cubic perovskite CaNbO3 was studied in PBEsol, where its highest zone-center phonon frequency of the computed cell equals 660.0 cm-1, its Hill-averaged Poisson ratio equals 0.338, its aggregate compressional wave velocity VP equals 7.745 km/s, its aggregate shear-wave velocity VS equals 3.830 km/s and its Debye temperature (elastic) equals 549.7 K.
Hf2 Se1 Zr1 [Cmcm] was studied in r²SCAN, where its mean density of states in a window of roughly ±0.4 eV centred on EF equals 0.571 states/eV per atom.
Within CHGNet 0.3.0 (machine-learned potential), O4 Sn1 W1 [I41md] is found to have a cell volume per atom of 12.6 Å³/atom. As measured, O4 Sn1 W1 (Pnna) has a volume of 13.65 Å³/atom (diffraction).
Within PBEsol, a 2D slab of S2 Sb2 Te1 (180°-twisted bilayer, S-on-S stacking) is found to have a calculated minimum direct band gap of 1.050 eV.